Calculated properties

Formula; Space group; Case; Theory; Remark; Result; lab value
La3YSe8; Cm; -; DFT (PBEsol); -; "transverse speed of sound in a polycrystal 1.752 km/s; elastic Debye temperature 194.3 K"; -
monoclinic AlAsBGa2N3; Pm; -; HSE06 hybrid DFT; -; volume 12 Å³ per atom; -
YSc2AlN4; R3m; -; DFT (PBEsol); -; volume 11 Å³ per atom; -
cinnabar mercury telluride; -; -; r2SCAN meta-GGA; -; volume 33 Å³ per atom; HgTe (F-43m): volume 33.50 Å³/atom (diffraction)
FeCu2Ga4; I4/mmm; -1% biaxial strain in the (100) plane; HSE06 hybrid DFT; without LO-TO splitting; highest zone-center phonon 307 cm⁻¹; -
MoIr; P4/mmm; -; DFT (PBEsol); -; lowest optical phonon at the zone centre (negative if imaginary) 143.5 cm⁻¹; -
hexagonal CHfTi2; P63/mmc; -; DFT (PBEsol); -; "elastic constant C33 224.2 GPa; elastic constant C44 49.86 GPa; Poisson's ratio (Hill average) 0.287; longitudinal speed of sound in a polycrystal 5.383 km/s; transverse speed of sound in a polycrystal 2.943 km/s; elastic Debye temperature 397.1 K"; -
Ga4PAs2Sb; P-4m2; -; r2SCAN meta-GGA; -; "elastic constant C13 48.51 GPa; elastic constant C33 114.9 GPa; elastic constant C44 54.32 GPa; Poisson's ratio (Hill average) 0.236; Vickers hardness (empirical estimate) 6.766 GPa; longitudinal speed of sound in a polycrystal 5.025 km/s"; -
monoclinic AsBGaSb; Cc; -; HISS; -; theoretical band gap 1.1 eV; -
chalcopyrite AgSe2Tl; I-42d; -; DFT-LDA; -; "elastic constant C44 20.16 GPa; Poisson's ratio (Hill average) 0.385; longitudinal speed of sound in a polycrystal 3.230 km/s; transverse speed of sound in a polycrystal 1.396 km/s; elastic Debye temperature 155.0 K"; -
Ta2NbC2Si; I4mm; -; MS0; -; volume 14 Å³ per atom; -
tetragonal LaMg2NbO6; I4/m; -; HSE06 hybrid DFT; -; theoretical band gap 2.8 eV; -